Simulation summary

hybrid DFT (HSE06) gives NaLaZr2O6 (sodium lanthanum zirconium oxide) (space group Imm2, No. 44) (+5.4% shear strain between [010] and [001]) a theoretical smallest direct gap of 5.229 eV.

DFT (LDA) predicts that intermetallic Pd2Au (space group Immm, No. 71) has a density of states within about 0.2 eV of the Fermi level of 1.325 states/eV per atom.

DFT (LDA) predicts that Pb2ZrTiO6 (lead zirconium titanium oxide) (space group I4mm, No. 107) has a theoretical smallest direct gap of 2.500 eV.

DFT (PBEsol) gives TiSiC2 (space group P63mc, No. 186) (-1% biaxial strain in the (0001) plane) (remark: without LO-TO splitting) a highest zone-center phonon frequency of 798 cm⁻¹.

optB86b-vdW gives intermetallic TaAl (space group P-6m2, No. 187) a formation energy of -0.2 eV per atom. As measured, TaAl (phase not stated) has a formation enthalpy of -19.2 kcal/mol (298 K).

DFT (LDA) predicts that a nanosheet of InS (indium sulfide) (+1.5% uniaxial strain in its plane, at right angles to a shortest lattice vector, other dimensions held) has an electron affinity of 4.9 eV.

DFT (PBEsol) gives Hf5TiN6 (hafnium titanium nitride) (space group P4/mmm, No. 123) (+2% uniaxial strain along [100], other dimensions held) a density of states within about 0.4 eV of the Fermi level of 0.341 states/eV per atom, an energy relative to the unstrained cell of 6.561 meV/atom and a uniaxial stress, positive in tension of 9.411 GPa.

PBE+U predicts that intermetallic EuCu5InAl6 (space group Imm2, No. 44) has a lattice constant a of 5.213 Å, a lattice constant b of 8.969 Å and a lattice constant c of 8.877 Å.

DFT (PBEsol) predicts that GaSb (gallium antimonide) (space group R-3m, No. 166) (at 2 GPa) has an enthalpy relative to the wurtzite structure of 66.03 meV/atom.

rev-vdW-DF2 gives Sn5Se6Te4 (space group P3m1, No. 156) a density of 6.170 g/cm³, a mean distance to the nearest neighbour of 2.839 Å, a lattice constant a of 3.956 Å, a lattice constant c of 31.34 Å and a mean distance from the Sn site to its 6 nearest neighbours of 2.854 Å.

CHGNet 0.3.0+D3(BJ) (machine-learned potential) predicts that LiInPCl (space group R3m) (at 2 GPa) (remark: without LO-TO splitting) has a highest zone-center phonon frequency of 250 cm⁻¹.

MACE-MPA-0+D3(BJ) (machine-learned potential) predicts that InGa3S4 (indium gallium sulfide) (space group P3m1, No. 156) (-1.5% uniaxial strain along [1-100]) has an energy relative to the unstrained cell of 1.451 meV/atom and a uniaxial stress, positive in tension of -1.367 GPa.

DFT (r2SCAN) predicts that Ca2InVO6 (calcium indium vanadium oxide) (space group C2/m, No. 12) has a largest spin moment on one atom of 0.000 μB.

DFT (PBE) gives Cu2MgSnS4 (space group P-3m1) a volume of 23 Å³ per atom.

DFT (PBE) predicts that a nanosheet of In2Te3 (indium telluride) (-2% biaxial strain in its plane) has a density of states within about 0.2 eV of the Fermi level of 0.387 states/eV per atom.

revTPSS gives SiSn (space group P63mc) (remark: doubtful: it includes the strain energy of another functional's geometry) a formation energy of 0.2 eV per atom.

DFT (PBE) predicts that FeNi5O6 (iron nickel oxide) (space group C2/m, No. 12) (+2% biaxial strain in the (001) plane) (remark: not the ground state) has a largest spin moment on one atom of 3.614 μB and a mean in-plane stress, positive in tension of 4.400 GPa.

DFT (PBEsol) gives InGa4AlN6 (indium gallium aluminum nitride) (space group Cm, No. 8) (+1% biaxial strain in the (010) plane) a mean electron effective mass of 0.16 electron masses.

DFT (PBE) predicts that GeSi3 (space group P-4m2, No. 115) (-1.5% biaxial strain in the (100) plane) has an energy relative to the unstrained cell of 5.751 meV/atom and a mean in-plane stress, positive in tension of -2.914 GPa.

DFT (PBEsol) predicts that orthorhombic perovskite ScAlO3 has a density of 4.297 g/cm³, a mean distance to the nearest neighbour of 1.926 Å, a lattice constant a of 5.224 Å, a lattice constant b of 7.214 Å, a lattice constant c of 4.920 Å and a shortest distance from Al to another atom of 1.885 Å. Experimentally, it has a density of 4.28 g/cm³ (perovskite) and a = 5.232, b = 7.205, c = 4.937 Å (283 K, diffraction, on the paper's own axes).

DFT (PBEsol) gives CuMn4FeS8 (copper manganese iron sulfide) (space group F-43m, No. 216) a theoretical band gap of 0.0 eV.

MACE-MPA-0 (machine-learned potential) gives Bi2AuCuS4 (bismuth gold copper sulfide) (space group Pm, No. 6) (-0.75% biaxial strain in the (001) plane) a volume of 23 Å³ per atom.

DFT (PBEsol) gives PbHfO2S (space group P4/mmm, No. 123) a density of 8.678 g/cm³, a mean distance to the nearest neighbour of 2.322 Å, a lattice constant a of 4.104 Å, a lattice constant c of 5.110 Å and a mean distance from the Pb site to its 12 nearest neighbours of 3.152 Å.

HSEsol predicts that Al2PAs (space group R3m, No. 160) has a theoretical band gap of 2.0 eV.

DFT (PBEsol) predicts that CaCoNiSb2 (calcium cobalt nickel antimonide) (space group I-4m2, No. 119) has a net magnetic moment of 0.1 μB per atom.

DFT (PBE) gives hexagonal Gd2O3 (space group P-3m1) (-1% uniaxial strain along [11-20]) a net magnetic moment of 2.8 μB per atom.

rSCAN gives Ga2Al3As5 (space group R3m) a theoretical smallest direct gap of 1.687 eV.

rev-vdW-DF2 predicts that CsKSnCl6 (space group F-43m) (remark: doubtful) has a hole mass (harmonic mean over directions) of 1.506 m_e.

PET-OMAD-S (machine-learned potential) gives SiC (space group Cm, No. 8) a volume of 10 Å³ per atom. When SiC (R3m) is measured, the volume is 10.36 Å³/atom (diffraction).

DFT (r2SCAN) gives Cd3SeTe2 (space group C222, No. 21) (-4.5% biaxial strain in the (100) plane) a longest distance from Se to its first shell of neighbours of 2.681 Å and a strain normal to the (100) plane of 5.499 %.

hybrid DFT (HSE06) predicts that AgBiCr2O8 (silver bismuth chromium oxide) (space group I-4, No. 82) (+1.8% shear strain between [100] and [001]) has a theoretical band gap of 2.3 eV.

DFT (LDA) predicts that w-AlN (-1% biaxial strain in the (0001) plane) has a volume of 10 Å³ per atom. In experiments on unstrained AlN (P63mc), the volume is 10.43 Å³/atom (diffraction).